Computed values

1. Pb2Si3C5 [C2]: HSE06@PBE calculated lowest direct band-gap energy E_dir 2.765 eV
2. TiAg [No. 129], constrained to the TiCu lattice: r2SCAN average DOS within approximately ±0.2 eV of the Fermi level 0.467 states/eV per atom
3. InGaAl2Sb4 [No. 156], under biaxial strain of -2% in the (0001) plane: HSE06 calculated lowest direct band-gap energy E_dir 0.696 eV
4. ZrNbMo2N4 [No. 10], under biaxial strain of -0.75% in the (001) plane: PBEsol cell parameter a 4.986 Å, unit-cell edge length b 2.876 Å, cell length c 5.787 Å, density 8.644 g/cm^3, mean distance to the closest neighbouring atom 2.175 Å, minimum first-shell coordination distance d_min of N 2.144 Å
5. C15 NaPt2: AM05 v_L (polycrystal) 4.306 km/s, polycrystalline transverse sound velocity 2.433 km/s, Debye temperature Θ_D from the average sound velocity 311.1 K
6. ScV3As5 [P-62m]: revPBE (remark: doubtful: it includes the strain energy of another functional's geometry) formation energy per atom -0.03 eV per atom
7. L12 Pt3Fe [No. 221]: PW91 (remark: not the ground state) magnetization M 1.08 μ_B/atom; vs measured: Fe0.25Pt0.75 (alloy, Fm-3m): saturation moment per atom 0.94 μB (4.2 K, magnetization)
8. KO4Cl [No. 216], pressure: 3 GPa: SevenNet-0+D3(BJ) (machine-learned potential) volume 15.7 Å^3/atom; vs measured: KO4Cl (F-43m) at ambient pressure: volume 17.37 Å³/atom (diffraction)